Simulation summary

Compound & Space group & Case & expt. & Theory & Remark & Result \\
\hline
Ag2Mo & R-3m, no. 166 & - & - & PBEsol & without LO-TO splitting & highest-frequency Γ mode without LO–TO splitting 184 cm-1 \\
Sc3NiAu2 & P4/mmm & - & - & r²SCAN & doubtful & ħω_p,c 4.699 eV \\
MnS & I-4m2 & - & MnS (F-43m): volume 21.95 Å³/atom (diffraction) & LDA & - & V/N 18.6 Å3/atom \\
LiCaP & P4/nmm & - & - & PET-MAD-S 1.6 (machine-learned potential) & - & frequency of the lowest Γ-point optical mode (negative values denote imaginary frequencies) 152.1 cm-1; lattice thermal conductivity at 300 K, averaged over x, y and z 6.310 W/(m·K); κ_lat ⊥ c at 300 K 6.674 W/(m·K); lattice thermal conductivity in the c direction at 300 K 5.582 W/(m·K); isotopically pure lattice thermal conductivity κ_pure at 300 K, averaged over x, y and z 6.498 W/(m·K) \\
AlNiZn & P4_2/mmc, no. 131 & - & - & SevenNet-0 (machine-learned potential) & - & enthalpy of formation -0.35 eV per atom \\
B4Ca2Co4NO & Cmmm, no. 65 & - & - & r²SCAN & - & frequency of the lowest Γ-point optical mode (negative values denote imaginary frequencies) 175.3 cm-1 \\
Ga2AlN3 & Cmc21 & - & - & PBEsol & - & enthalpy of formation -0.88 eV per atom \\
NbPtGa & F-43m & - & - & r²SCAN & - & unit-cell edge length a 6.027 Å; crystal density 10.85 g/cm^3; mean nearest-neighbor separation 2.610 Å \\
AlGaMgS2SeTe & P1, no. 1 & -1.6% biaxial strain in the (001) plane & - & PBEsol & - & frequency of the lowest Γ-point optical mode (negative values denote imaginary frequencies) 69.41 cm-1; ε∞ (isotropic average) 6.308; directionally averaged long-wavelength refractive index 2.512 \\
Au2S4W & I-42m, no. 121 & - & - & r2SCAN+rVV10 & - & enthalpy of formation -0.29 eV per atom \\
As2KMg4P & P4/mmm, no. 123 & - & - & optPBE-vdW & - & bulk modulus B 30 GPa \\
AgOSeY & P4/nmm, no. 129 & - & - & PBEsol & - & elastic stiffness constant C13 54.95 GPa; elastic stiffness constant C33 107.9 GPa; elastic stiffness constant C44 29.80 GPa; isotropic Poisson ratio (VRH) 0.300; isotropic aggregate VP 4.498 km/s; shear sound speed (polycrystalline) 2.405 km/s \\
ordered FrMg0.5Zn0.5I3 & P-3m1, no. 164 & - & - & optB88-vdW & - & enthalpy of formation -1.44 eV per atom \\
ordered ZnSi0.5Ge0.5Se3 & R3, no. 146 & +0.75% uniaxial strain along [0001] & - & DD-r2SCANH & - & calculated Eg 1.07 eV \\
Ta3Ti5 & P4/mmm & - & - & r²SCAN & - & V/N 17.4 Å3/atom \\
HfPdPtY & F-43m, no. 216 & - & - & BLYP & - & N(E) within ~0.2 eV of EF 0.874 states/eV per atom; mean carrier speed at the Fermi energy 4.347 10⁵ m/s \\
B2MgO6Si & R-3, no. 148 & - & - & r²SCAN & - & frequency of the lowest Γ-point optical mode (negative values denote imaginary frequencies) 295.1 cm-1 \\
CuPd3Zn2 & P4/mmm, no. 123 & - & - & PBEsol & - & V/N 13.4 Å3/atom \\
BiCa2O6Sc & R3, no. 146 & - & - & r²SCAN & without LO-TO splitting & highest-frequency Γ mode without LO–TO splitting 674 cm-1 \\
BeS2Zn & Pmn2_1, no. 31 & - & - & PBEsol & doubtful & harmonic mean of the directional hole effective masses 0.710 m_0 \\
Co2Sn2Sr & I4/mmm, no. 139 & - & - & r²SCAN & without LO-TO splitting & highest-frequency Γ mode without LO–TO splitting 247 cm-1 \\
CaSe3Sn2 & Immm, no. 71 & +2.25% shear strain between [001] and [010] & - & LDA & - & frequency of the lowest Γ-point optical mode (negative values denote imaginary frequencies) 53.47 cm-1 \\
CuInMg & F-43m, no. 216 & - & - & PBEsol & without LO-TO splitting & highest-frequency Γ mode without LO–TO splitting 226 cm-1 \\
Pb5S4Te & R-3m & +2% biaxial strain in the (11-20) plane & - & PET-OMat-S (machine-learned potential) & - & V/N 29.3 Å3/atom \\